Simulation summary

Formula; Symmetry; experiment; Theory; Formation energy [eV per atom]
Co2Be3Si; I4/mmm; -; DFT-r2SCAN; -0.3
orthorhombic FeMnCsS3; C2221, orthorhombic; -; DFT-HSE06; -1.1
orthorhombic Ac2O2Se; Amm2, orthorhombic; -; DFT-PBE; -3.0
FeNb2O6; P42/mnm; -; DFT-PBE; -2.3
monoclinic Ir2YP2; C2, monoclinic; -; DFT-r2SCAN; -1.1
trigonal GaLaI; P-3m1, trigonal; -; r2SCAN+rVV10; -1.3
monoclinic PdLi2F5; C2/c, monoclinic; -; DFT-r2SCAN; -2.3
triclinic Ir2TeI4; P-1, triclinic; -; r2SCAN+D3; -0.2
triclinic Hg7O6Cl2; P-1, triclinic; -; r2SCAN+rVV10; -0.5
SbAs2Te3I3; C2/m; -; r2SCAN+rVV10; -0.2
rhombohedral Ti2MnGeO6; R3, rhombohedral; -; r2SCAN+U; -2.6
rhombohedral RbBS2; R-3c, rhombohedral; -; DFT-r2SCAN; -1.0
monoclinic V4Co2O13; C2/m, monoclinic; -; r2SCAN+U; -2.0
monoclinic VTaSr2O6; C2, monoclinic; -; r2SCAN+U; -3.2
cubic ScGdF6; Fm-3m, cubic; -; DFT-r2SCAN; -4.3
orthorhombic WNa3O3N; Pmn21, orthorhombic; formation enthalpy = -1360 kJ/mol, or -1.76 eV/atom (high-temperature calorimetry); r2SCAN+rVV10; -1.8
K3(BH4)(B12H12); R3; -; DFT-r2SCAN; -0.4
monoclinic BeBaGe2S6; C2, monoclinic; -; r2SCANh; -1.0
rhombohedral Sc2HgLi2Te5; R3m, rhombohedral; -; r2SCAN+rVV10; -1.1
monoclinic InCdPbF7; Cm, monoclinic; -; DFT-HSE06; -2.4
hexagonal GaNiNd; P-62m, hexagonal; -; DFT-PBE; -0.5
orthorhombic ErSF; Pnma, orthorhombic; -; DFT-PBE; -3.0
orthorhombic PbK4O4; Cmcm, orthorhombic; -; DFT-r2SCAN; -1.3
Co6NiIr; Fm-3m; -; DFT-r2SCAN; 0.0